Formula & Space group & System & Method & Result & measured \\
\hline
Li4CoO3(O2) & C2/m & - & r²SCAN+U & energy above competing phases 42 meV/atom & - \\
LuBeGa & P63/mmc & - & r2SCAN & computed band gap 0.0 eV & - \\
K3Ag(PO4)2 & C2/m & - & r2SCAN & volume 14 Å³ per atom & - \\
CsSrF3 & R-3c & - & r2SCAN & net magnetic moment 0.0 μB per atom & - \\
ZrGeF6 & R-3 & - & r2SCAN & volume 17 Å³ per atom & - \\
Na3Mn2Sn2 & P6/mmm & double counting: fixed, kelvin: 600 & PBEsol+DMFT at 600 K with a fixed double counting, paramagnetic & paramagnet's gap by DMFT 0.0 eV; paramagnet's largest lasting local moment along one axis by DMFT 4.3 μB; largest instantaneous local moment along one axis by DMFT 4.33 μB & - \\
Sr2Mn2O5 & Cmcm & - & r²SCAN+U & net magnetic moment 0.0 μB per atom & - \\
RaSrHfO4 & C2/m & - & r2SCAN & formation energy -3.3 eV per atom & - \\
CoRh2Te4 & C2/m & - & PBE & formation energy -0.3 eV per atom & - \\
cubic RbMgH3 & - & - & r2SCAN & density 2.72 g/cm³; energy above competing phases 8 meV/atom; cohesive energy 2.22 eV/atom & - \\
YNb2Mo2N5 & R-3m & - & PBE & volume 11 Å³ per atom & - \\
LuAlSe3 & Pnma & - & r²SCAN+rVV10 & density 5.32 g/cm³; energy above competing phases 7 meV/atom; cohesive energy 4.83 eV/atom & - \\
Al(OH)F2 & I41/amd & - & r2SCAN & volume 12 Å³ per atom & - \\
CoMnF6 & P-1 & - & r²SCAN+U & density 4.02 g/cm³; energy above competing phases -36 meV/atom & - \\
V2B3 & Cmcm & - & PBE & formation energy -0.8 eV per atom & formation enthalpy = -345.18 kJ/mol (298 K) \\
Ta2NiOs & P4/nmm & - & PBE & volume 15 Å³ per atom & - \\
CsZn4P3 & P4/mmm & - & HSEsol & volume 21 Å³ per atom & volume = 21.56 Å³/atom (200 K, diffraction) \\
NaPF6 & Ia-3 & - & r²SCAN0 & formation energy -3.0 eV per atom & - \\
Bi2O3 & P-421c & - & r²SCAN+rVV10 & shear modulus 34 GPa; Young's modulus 80 GPa & Bi2O3 (β (tetragonal)): Young's modulus = 90 GPa (490 nm film on fused quartz, (021) oriented, nanoindentation) \\
Ge2HS4Cl & P1 & - & r²SCAN+D4 & volume 26 Å³ per atom & - \\
IrZn & P63/mmc & - & r2SCAN & volume 14 Å³ per atom & - \\
Sr3Cu2Fe2O5S2 & I4/mmm & - & PET-OMat, harmonic (on a structure that the potential relaxed and DFT didn't) & lowest optical phonon at Γ (negative if imaginary) by a learned potential 56 cm⁻¹; highest phonon at Γ without the LO shift by a learned potential 692 cm⁻¹; lowest phonon among the waves that double the cell (negative if imaginary) by a learned potential 33 cm⁻¹; most imaginary phonon (negative, or 0 if there is none) by a learned potential 0 cm⁻¹; top of the phonon spectrum by a learned potential 712 cm⁻¹; mean phonon frequency by a learned potential 228 cm⁻¹ & - \\
ZrTiSe4 & P2/m & - & r²SCAN+rVV10 & volume 24 Å³ per atom & volume = 23.13 Å³/atom (diffraction) \\
CrTiN2 & Imm2 & - & PBE & net magnetic moment 0.0 μB per atom & - \\